Crystal  Symmetry  Case  Functional  Remark  Result  experimental value
monoclinic HfMo3Te8  Pm  -  r2SCAN  doubtful: it includes the strain energy of another functional's geometry  formation energy per atom -0.35 eV per atom  -
tetragonal BaSrZr2O6  P4/mmm  at 3 GPa  LDA (VWN)  -  calculated band gap 3.20 eV  -
tetragonal Ba2HfReO6  P4/mmm  -  PW91  -  calculated band gap 0.00 eV  -
cubic Be4ReGa  F-43m  +2% uniaxial strain along [111]  SevenNet-l3i5 (machine-learned potential)  -  strain energy E_s -1.663 meV per atom; stress along the uniaxial loading direction (positive for tension) -0.499 GPa  -
tetragonal ZrGeSi2O8  I-4  +1.5% biaxial strain in the (001) plane, other dimensions held  PBEsol  -  calculated minimum vertical band gap 2.071 eV  -
monoclinic Fe2Ni5  C2/m  +3% biaxial strain in the (001) plane  PBEsol  -  lattice parameter a 8.423 angstrom; cell parameter along the b axis 2.535 angstrom; c lattice constant 7.166 angstrom; D_calc 8.817 g/cm³; mean distance to the closest neighbouring atom 2.438 angstrom; smallest first-neighbour distance of nickel 2.416 angstrom  -
orthorhombic Ca2ZnGe  Fmmm  -  SevenNet-l3i5 (machine-learned potential)  -  bulk modulus B_0 39 GPa  -
orthorhombic Ni2CuSn  Amm2  -  PBEsol  -  DOS within ~0.2 eV of E_F 0.612 states/eV per atom  -
monoclinic MnI2  C2/m  -  rev-vdW-DF2  -  calculated band gap 1.08 eV  MnI2 (P-3m1): band gap 4.4 eV (film, 1 layer, scanning tunnelling microscopy and spectroscopy)
Ga2SeS  Cm  -  HSE06@PBE  -  calculated minimum vertical band gap 1.906 eV  -
orthorhombic NaLiTa2O6  Pmm2  -  PBEsol  -  D_calc 6.566 g/cm³; mean distance to the closest neighbouring atom 2.006 angstrom; lattice parameter a 3.938 angstrom; cell parameter along the b axis 7.893 angstrom; c lattice constant 3.969 angstrom; mean Na-site bond distance (CN = 12) 2.794 angstrom  -
anti-CdCl2-type Cs2O  -  at 1.5 GPa  r2SCAN  -  lattice parameter a 4.119 angstrom; c lattice constant 18.93 angstrom; D_calc 5.048 g/cm³; mean distance to the closest neighbouring atom 2.819 angstrom; smallest first-neighbour distance of oxygen 2.819 angstrom; largest O–ligand distance in the first coordination shell 2.819 angstrom  Cs2O (R-3m) at ambient pressure: density 4.65 g/cm³; Cs2O (anti-CdCl2 type, R-3m) at ambient pressure: a = 4.256, c = 18.99 Å (single crystal, single-crystal X-ray diffraction)
trigonal Pt2Pd3Ge2Sn3  P3m1  -  r2SCAN  -  lattice parameter a 4.080 angstrom; c lattice constant 13.96 angstrom; D_calc 9.987 g/cm³; mean distance to the closest neighbouring atom 2.609 angstrom; smallest first-neighbour distance of palladium 2.500 angstrom; largest Pd–ligand distance in the first coordination shell 2.910 angstrom  -
sphalerite-type CdSe  -  -  LDA  -  V/N 27.3 Å³/atom  CdSe (P63mc): volume 28.05 Å³/atom (diffraction)
CdHgZn6S8  P3m1  -  PBE  -  harmonic average of the effective mass of holes over crystal directions 0.478 m0  -
zinc-blende MgSe  -  -  PBE+D3(BJ)  without LO-TO splitting  top zone-centre optical mode 279 cm-1  -
orthorhombic AlB2As3  Cmc2_1  at 16 GPa  r2SCAN  -  lattice parameter a 3.388 angstrom; cell parameter along the b axis 18.54 angstrom; c lattice constant 5.586 angstrom; D_calc 5.175 g/cm³; mean distance to the closest neighbouring atom 2.061 angstrom  -
MgZnO2  P3m1  +2.4% biaxial strain in the (0001) plane  PBE  without LO-TO splitting  top zone-centre optical mode 496 cm-1  -
cubic CsKSnCl6  F-43m  -  rev-vdW-DF2  -  calculated band gap 2.02 eV  -
trigonal Sr3Hf2SnO9  P-3m1  -0.8% biaxial strain in the (0001) plane  PBEsol  -  strain energy E_s 1.806 meV per atom; average of the two in-plane principal stresses (tension taken as positive) -2.456 GPa  -
monoclinic W3MoSi8  P2/m  -  MACE-MPA-0 (machine-learned potential)  without LO-TO splitting  top zone-centre optical mode 399 cm-1  -
cubic Co  Fd-3m  -  PBE  -  DOS within ~0.2 eV of E_F 1.157 states/eV per atom; spin polarization near the Fermi level -74.82 %; largest on-site spin moment 1.811 μ_B; total energy relative to the hexagonal close-packed (A3) phase 194.9 meV per atom  Co (P63/mmc): ordered moment 1.72 μB (for Co, 0 K, neutron diffraction)
orthorhombic MnFe2CoNi8  Pmmm  -  PBE  -  DOS within ~0.4 eV of E_F 0.797 states/eV per atom; spin polarization near the Fermi level -25.01 %; largest on-site spin moment 3.087 μ_B  -
tetragonal Al2AsSb  P-4m2  -  r2SCAN  -  harmonic average of the effective mass of holes over crystal directions 0.223 m0; Hill-averaged shear modulus G_H 37.87 GPa; Young's modulus (Voigt–Reuss–Hill average) 94.95 GPa; elastic stiffness coefficient c11 122.0 GPa; elastic stiffness coefficient c12 24.17 GPa  -